At the HISS level, Zr$_{2}$C (dizirconium carbide) (C2/m, no. 12) shows a volume of 17.2 Å³ per atom. At the PET-OMat-S (machine-learned potential) level, hafnium niobium nitride (HfNbN$_{2}$) (Pmma, no. 51) shows a lowest optical phonon at the zone centre (negative if imaginary) of 128.6 cm⁻¹. At the DFT (PBEsol) level, yttrium scandium aluminum oxide (Y$_{2}$ScAlO$_{6}$) (C2/m, no. 12) shows a bulk modulus of 181 GPa. At the revPBE0 level, cadmium mercury telluride (CdHg$_{3}$Te$_{4}$) (Amm2, no. 38) shows a computed smallest direct gap of 0.862 eV. At the hybrid DFT (HSE06) level, CdRhNiSn intermetallic (F-43m, no. 216) shows a density of states within about 0.2 eV of the Fermi level of 0.443 states/eV per atom, a mean Fermi velocity of 7.837 10⁵ m/s, an elastic constant C11 of 150.4 GPa, an elastic constant C12 of 153.7 GPa and an elastic constant C44 of 59.28 GPa. At the MACE-MPA-0 (machine-learned potential) level, BiSbTe$_{3}$ (P2$_{1}$/m, no. 11) shows a formation energy of -0.19 eV per atom. According to WC, barium calcium antimonide (BaCaSb) (P4/nmm, no. 129) has a formation energy of -0.94 eV per atom. According to DFT (LDA), HfCuGa2 (P4/mmm) has a volume of 14.9 Å³ per atom. According to hybrid DFT (HSE06), CaTiCu$_{2}$ intermetallic (P4/mmm, no. 123) has a net magnetic moment of 0.23 μB per atom. At the DFT (r2SCAN) level, zinc copper chloride (ZnCu$_{2}$Cl$_{4}$) (I-42m, no. 121) (at 16 GPa) shows a computed smallest direct gap of 2.185 eV. At the DFT (LDA) level, SrCaAuBi intermetallic (F-43m, no. 216) shows a volume of 27.0 Å³ per atom. At the r²SCAN+rVV10+SOC level, Pb$_{3}$CdTe$_{3}$S (Pmmm, no. 47) shows a computed band gap of 0.00 eV. At the RPA@r²SCAN level, MgSnN$_{2}$ (magnesium tin nitride) (I-42d, no. 122) shows a formation energy of -0.47 eV per atom. According to hybrid DFT (HSE06), YLuV2Se8 (I-4) (+0.75% biaxial strain in the (001) plane) has a computed smallest direct gap of 0.880 eV. According to DFT (PBEsol), SrNiO$_{3}$ (strontium nickelate) (P6$_{3}$mc, no. 186) has a mean electron effective mass of 1.53 electron masses. At the hybrid DFT (HSE06) level, Mg$_{3}$ZnZr$_{4}$Rh$_{4}$ intermetallic (I4mm, no. 107) shows a volume of 17.5 Å³ per atom. In the lab, CuInS2 (I-42d) shows a formation enthalpy of -222 kJ/mol, or -0.574 eV per atom (give or take 0.034, from 902 to 1,110 K, by Knudsen-cell mass spectrometry). According to PET-OMat-S+D3(BJ) (machine-learned potential), chalcopyrite CuInS2 (I-42d) has a formation energy of -0.55 eV per atom. At the r²SCAN+D3(BJ) level, PSF$_{3}$ (thiophosphoryl fluoride) (Pmn2$_{1}$, no. 31) (at 1 GPa) shows a volume of 16.7 Å³ per atom. When BAs (F-43m) is measured, the volume is 13.63 Å³/atom (diffraction). At the DFT (PBEsol) level, BAs (boron arsenide) (R-3m, no. 166) shows a volume of 13.8 Å³ per atom. At the SOGGA level, Ba$_{2}$SrCa intermetallic (Imm2, no. 44) shows a density of states within about 0.4 eV of the Fermi level of 1.401 states/eV per atom. At the hybrid DFT (HSE06) level, Sc$_{4}$As$_{3}$Te (Cmmm, no. 65) shows a computed band gap of 0.00 eV. According to r²SCAN+D3(BJ)-ATM, Ba3Br5Cl (Amm2) has a formation energy of -2.77 eV per atom. According to DFT (r2SCAN), lanthanum cobalt nickel phosphide (LaCoNiP$_{2}$) (I-4m2, no. 119) has a lattice constant a of 3.807 Å, a density of 6.557 g/cm³, a mean distance to the nearest neighbour of 2.416 Å, a shortest distance from La to its first shell of neighbours of 3.137 Å and a longest distance from La to its first shell of neighbours of 3.371 Å. At the DFT (PBEsol) level, hafnium zirconium vanadium nitride (HfZr$_{2}$VN$_{4}$) (Pmmm, no. 47) shows a formation energy of -1.66 eV per atom. At the DFT (r2SCAN) level, CaLaIn$_{4}$ intermetallic (Imm2, no. 44) (uniaxial strain ∥ [100]: -3%) (remark: without LO-TO splitting) shows a highest zone-center phonon frequency of 160 cm⁻¹. At the DFT (r2SCAN) level, Nb$_{2}$Cr$_{3}$Mo intermetallic (R-3m, no. 166) (biaxial ε$_{∥}$ = -0.5%, (0001) plane) shows a strain normal to the (0001) plane of 0.581 %. According to DFT (PBEsol), Si$_{6}$SnC$_{2}$Ge$_{3}$ (Fmm2, no. 42) has a volume of 18.5 Å³ per atom. According to LAK, ruthenium aluminum germanide (Ru$_{4}$Al$_{3}$Ge) (Im-3m, no. 229) has a formation energy of -0.66 eV per atom. At the DFT (LDA) level, Pb$_{3}$S$_{2}$Se (Immm, no. 71) shows a formation energy of -0.58 eV per atom. At the DFT (r2SCAN) level, francium potassium chloride (FrKCl$_{2}$) (R-3m, no. 166) shows a formation energy of -2.18 eV per atom. According to AM05, Pt$_{2}$AgGa intermetallic (P4/mmm, no. 123) (remark: doubtful: it includes the strain energy of another functional's geometry) has a formation energy of -0.37 eV per atom. Experiment gives Au2Al (phase not stated) a band gap of 0 eV (metallic, no gap). At the hybrid DFT (HSE06) level, Au$_{2}$Al intermetallic (C2/m, no. 12) shows a computed band gap of 0.00 eV.